Calculated properties

When CdTc₂O₈ (P-3m1) is calculated with DFT (r2SCAN), the calculated band gap is 3.87 eV.
When B8 MgTe is calculated with hybrid DFT (HSE06), the calculated band gap is 1.50 eV. Experiment gives MgTe (F-43m) a band gap of 3.5 eV (quoted in the Experimental column of Table 1).
When CsSrH₃ (Pm-3m) is calculated with the Bethe-Salpeter equation (on r²SCAN's bands), the binding energy of the lowest singlet exciton by the Bethe-Salpeter equation is 0.645 eV, the height of the first bright exciton above the lowest singlet is 36 meV, the total oscillator strength of the first bright exciton is 5.48 per nm³, the best-polarised oscillator strength of the first bright exciton is 5.5 per nm³ and the height of the lowest singlet exciton above the lowest triplet is 368.4 meV.
We ran DFT (r2SCAN) on Sc2WO6 (Pbcn) and found that its density is 5.91 g/cm³, its energy above competing phases is -6 meV/atom and its cohesive energy is 6.88 eV/atom.
When Ca₂Pd (Pnma) (wavelength: 300, thickness: 10) is calculated with r²SCAN, for the best-conducting or the mean polarisation, the energy of the lowest plasmon for the best-conducting or the mean polarisation is 9.14 eV.
When NbSb₂ (C2/m) is calculated with vdW-DF3-opt2, the formation energy is -0.26 eV per atom.
We ran r²SCAN, of the electrons alone, at long wavelengths on HgVO₃ (C2/m) and found that its birefringence is 0.371 and its refractive index is 2.366.
We ran PBE, averaged at 300 K on KLiSn4Te5 (I-4) and found that its mean hole mass is 0.37 mₑ.
We ran r²SCAN, for the best-conducting or the mean polarisation on Sr₂In (I4/mmm) and found that its energy of the lowest plasmon for the best-conducting or the mean polarisation is 9.32 eV.
When Lu₂PdZn (Fm-3m) is calculated with DFT (r2SCAN), the formation energy is -0.65 eV per atom.
We ran DFT (r2SCAN) on YRu3B2 (P6/mmm) and found that its phonon-limited resistivity at 300 K along the best direction is 24.49 μΩ cm, its ratio of the highest to the lowest resistivity by direction is 2.06, its phonon-limited resistivity at 77 K by Ziman's formula in r2SCAN is 6.26 μΩ cm, its rise of the phonon-limited resistivity with temperature at 300 K in r2SCAN is 0.371 % per K, its Drude lifetime of the electrons at 300 K in r2SCAN is 6.4 fs and its plasma energy in r2SCAN is 4.52 eV.
When SrPd₃Ga₂ (P6/mmm) is calculated with DFT (PBEsol), the net magnetic moment is 0.00 μB per atom.